When Zr2ZnAl in P4/mmm is calculated with PBEsol, the Debye temperature derived from elastic moduli is 342.9 K.
When Al1 Ga1 O6 Zn3 in R3m, #160 is calculated with PBEsol, the bulk modulus is 173 GPa.
When Co2CuAl3 in Cmmm is calculated with HSE06, the lowest optical-branch frequency at the BZ center (negative for an imaginary mode) is 92.70 cm⁻¹.
When Al1 Mg2 Na1 S4 in I-42m, #121 (under biaxial strain of -2.4% in the (100) plane) is calculated with r2SCAN (remark: without LO-TO splitting), the ω_max(Γ) is 455 cm⁻¹.
We ran r²SCAN+D3(BJ) on Ca1 O2 in Pa-3, #205 and found that its mean atomic volume is 13.1 Å3/atom.
We ran r2SCAN on Ti2Mn3Fe in R-3m (remark: doubtful) and found that its lowest optical-branch frequency at the BZ center (negative for an imaginary mode) is 170.9 cm⁻¹.
We ran MS-PBEl on Ge2 Ir3 La1 in P6/mmm, #191 and found that its theoretical bandgap is 0.00 eV.
When Cd2 Zn1 in Fm-3m, #225 (constrained to the ZnSn2 lattice) is calculated with r²SCAN+rVV10 (remark: doubtful), the electronic DOS in a window of about ±0.2 eV centered on the Fermi energy is 0.373 states/eV per atom and the ⟨v_F⟩ is 12.35 10⁵ m/s.
We ran mBEEF on Fe2 Ge1 Si1 Y1 in I4mm, #107 (under biaxial strain of +0.75% in the (001) plane) (remark: doubtful: it relaxed to a cell whose proportions differ from the given one's by over 8%) and found that its total magnetic moment per atom is 1.01 μB per atom.
We ran r2SCAN on Hf1 Na2 Rb2 Te4 in C222, #21 (constrained to the Cs2Na2HfTe4 lattice) (remark: without LO-TO splitting) and found that its ω_max(Γ) is 217 cm⁻¹.
We ran PBEsol on SrMgAlNbO6 in F-43m and found that its k (193 nm) is 0.518, its n_avg (long-wavelength limit, mean over directions) is 2.171 and its signed birefringence (n_ε − n_ω) is 0.000.
We ran HSE06 on Au1 Si1 Y1 in P6_3mc, #186 and found that its mean atomic volume is 20.3 Å3/atom. As measured, Au1 Si1 Y1 (P63mc) has a volume of 20.03 Å³/atom (diffraction).
When Hf1 La2 Mg1 O6 in C2/m, #12 is calculated with MACE-MPA-0 (machine-learned potential), the Voigt–Reuss–Hill shear modulus is 67.18 GPa, the Young's modulus (Voigt–Reuss–Hill average) is 172.5 GPa, the Hill-averaged Poisson ratio is 0.284, the aggregate compressional wave velocity V_P is 5.574 km s⁻¹, the polycrystalline shear wave velocity is 3.063 km s⁻¹ and the Debye temperature derived from elastic moduli is 428.3 K.
We ran PBEsol on Y3Rh2Ag in P4/mmm (-1.5% biaxial strain in the (001) plane) and found that its average in-plane normal stress (+ tensile, − compressive) is -2.279 GPa.
We ran vdW-DF3-opt1 on Al3 Mg1 Sr1 in I-4m2, #119 and found that its mean atomic volume is 23.0 Å3/atom.
When TaNb2Au6 in R-3m (at 6 GPa) is calculated with PET-MAD-S 1.6 (machine-learned potential), the lowest optical-branch frequency at the BZ center (negative for an imaginary mode) is 47.32 cm⁻¹.
When As1 B1 Ga2 In1 P3 in Cm, #8 is calculated with r2SCAN (remark: doubtful), the electron band mass is 0.20 m_0.
We ran PET-OMat-S (machine-learned potential) on ordered Mg0.75Hg0.25S in Cmmm, #65 and found that its lowest optical-branch frequency at the BZ center (negative for an imaginary mode) is 59.25 cm⁻¹.
We ran PBEsol+D3 on ordered KSi0.5Ge0.5H3 in Pm, #6 and found that its orientationally averaged effective hole mass (harmonic average) is 2.551 m_0.
We ran PET-OMAD-S (machine-learned potential) on Al1 Ga1 Se3 Te1 Zn1 in P1, #1 and found that its bulk modulus is 38 GPa.
We ran PET-OMat-S (machine-learned potential) on Al5 Ru1 in P2/m, #10 and found that its mean atomic volume is 15.3 Å3/atom.
We ran HSE06 on F1 Na3 Te1 in Pm-3m, #221 (remark: without LO-TO splitting) and found that its ω_max(Γ) is 232 cm⁻¹.
We ran HSEsol+SOC on Ga5AlSb6 in Pmm2 and found that its theoretical bandgap is 0.65 eV.
When ordered InSb0.25As0.75 in Pm-3m, #221 is calculated with SCAN+rVV10, the formation energy from the elements is -0.04 eV atom⁻¹.
We ran PET-OMAD-S (machine-learned potential) on Ge3 La1 Ni1 in I4mm, #107 (remark: without LO-TO splitting) and found that its ω_max(Γ) is 256 cm⁻¹.
We ran HSE06 on Ag2 Cd1 S4 Si1 in I-42m, #121 and found that its a is 5.559 Å, its c lattice constant is 11.65 Å, its density ρ is 4.468 g/cm^3, its mean NN distance is 2.298 Å and its average nearest-neighbor distance around Ag (CN = 4) is 2.563 Å.
When C1 Mn3 Zn1 in Pm-3m, #221 (under biaxial strain of +2.4% in the (110) plane) is calculated with MACE-MPA-0 (machine-learned potential), the lowest optical-branch frequency at the BZ center (negative for an imaginary mode) is 138.9 cm⁻¹.
When ordered Cd0.75Zn0.25O in Cmmm, #65 is calculated with AM05, the formation energy from the elements is -1.15 eV atom⁻¹.
When Cd5MgS4Se2 in Pmm2 is calculated with r²SCAN+D3(BJ)-ATM (remark: doubtful: it includes the strain energy of another functional's geometry), the formation energy from the elements is -0.94 eV atom⁻¹.
We ran r2SCAN on Al1 As4 B1 Ga1 In1 in Pm, #6 (at 1.5 GPa) and found that its mean atomic volume is 21.2 Å3/atom.
When Al3 N1 P2 in C222, #21 is calculated with r2SCAN (remark: without LO-TO splitting), the ω_max(Γ) is 590 cm⁻¹.
When As2 S1 Se2 in R-3m, #166 (under biaxial strain of +3% in the (0001) plane) is calculated with r²SCAN+D3(BJ) (remark: without LO-TO splitting), the ω_max(Γ) is 254 cm⁻¹.